Computed values

At the AM05 level, a chlorine substitutional on carbon (Cl_C) in 3C-carborundum (1 in every 27 substituted) (remark: doubtful) shows a net spin moment of the cell of 0.006 μB and a largest spin moment on one atom of 0.000 μB.
At the r²SCAN level, Sr3MgHf2Zr2Sb8 in C2/m shows a volume of 29.3 Å³ per atom.
According to HSE, a bromine substitutional on iodine (Br_I) (site 1 of 3) in CsBe2I5 in C2 (1 in every 20 substituted) has a lattice constant a of 12.01 Å, a lattice constant b of 6.307 Å, a lattice constant c of 8.474 Å, a mean distance from the doped site to its 2 nearest neighbours of 2.232 Å and a change in volume per atom of -0.813 %.
At the r²SCAN level, the (100) NbMn4P2 surface in P42/mnm (thickness t = 10.0 Å) (remark: doubtful) shows a work function of 3.87 eV.
According to HSE, the (100) Hg3Zn2Te5 surface in I-4m2 (thickness t = 4.5 Å) has a computed band gap of 2.19 eV.
According to MS-B86bl, the (010) MgCdTe2 surface in C2/m (thickness t = 4.2 Å) (remark: doubtful: it includes the strain energy of another functional's geometry) has a surface energy of 0.18 J/m².
At the MACE-MPA-0 (machine-learned potential) level, Mg2Zr2Cd in I4/mmm shows a shear modulus (Hill average) of 28.28 GPa, a Young's modulus (Hill average) of 73.60 GPa, an elastic constant C11 of 97.10 GPa, an elastic constant C12 of 43.58 GPa, an elastic constant C13 of 53.52 GPa and an elastic constant C33 of 66.60 GPa.
According to N12, Ba4HfRu3O12 in R-3m has a computed band gap of 0.00 eV.
At the GGA-PBEsol level, the (110) CaYRh2 surface in P4/mmm (thickness t = 4.8 Å) shows a density of states within about 0.2 eV of the Fermi level of 0.591 states/eV per atom.
According to r²SCAN, SrLaIr2Ga2 in P-3m1 has a formation energy of -0.71 eV per atom.
According to r²SCAN, YScCr2O8 in I-4m2 has a formation energy of -2.75 eV per atom.
According to HSE, the (001) nickel(II) metavanadate surface in C2/c (thickness t = 5.3 Å) has a surface energy of 0.60 J/m².
According to r2SCAN+D3(BJ), a silicon substitutional on bismuth (Si_Bi) (next to 3 Bi) in Bi3Te2S in P-3m1 (1 in every 18 substituted) (remark: doubtful: the moment doesn't fit the electron count, so bands are partly filled on this k-mesh) has a computed gap between filled and empty levels of 0.000 eV.
At the GGA-PBEsol level, the (110) Fe4CoPd2Ni surface in P4mm (thickness t = 5.6 Å) shows a computed band gap of 0.00 eV.
At the r²SCAN level, a vanadium substitutional on titanium (site 1 of 3) in HfTi3C2N2 in P4mm (1 in every 12 substituted) (remark: doubtful) shows a substitution energy of 1.48 eV.
According to r2SCAN+SOC, a calcium substitutional on bismuth (Ca_Bi) in anti-ThCr2Si2-type La2BiO2 (1 in every 5 substituted) has a density of states within about 0.4 eV of the Fermi level of 0.094 states/eV per atom.
At the HSE level, Pd substituting for Ag in Ba3SrAg in Pm-3m (25% Pd) shows a density of states within about 0.4 eV of the Fermi level of 0.888 states/eV per atom.
According to r²SCAN, TaRh in P2/m has a volume of 15.7 Å³ per atom.
According to r²SCAN, V substituting for Al in rhombohedral BiAlO3 in R3c (7.14% V) has a lattice constant a of 5.389 Å, a lattice constant c of 13.39 Å, a mean distance from the doped site to its 6 nearest neighbours of 2.000 Å and a change in volume per atom of 0.829 %.
According to r2SCANh, La3Al3Ga2SnO14 in P321 (remark: doubtful: it includes the strain energy of another functional's geometry) has an energy of mixing from La3Ga5SnO14 and La3Al5SnO14 in the P321 structure of 7.613 meV/atom.
According to GGA-PBEsol, the (010) CuBSe2 surface in Pna21 (thickness t = 7.3 Å) has a computed band gap of 1.34 eV.
At the HSE level, the (100) BaZrIr surface in P4/nmm (thickness t = 11.7 Å) (remark: doubtful: it includes the strain energy of another functional's geometry) shows a surface energy of 1.03 J/m².
At the Stillinger-Weber (force field) level, Zn3HgSSeTe2 in Fmm2 shows a bulk modulus of 67 GPa.
According to GGA-PBEsol, NbPt2 in Fmmm has a volume of 15.9 Å³ per atom. Experimentally, NbPt2 (Immm) has a volume of 15.60 Å³/atom (diffraction).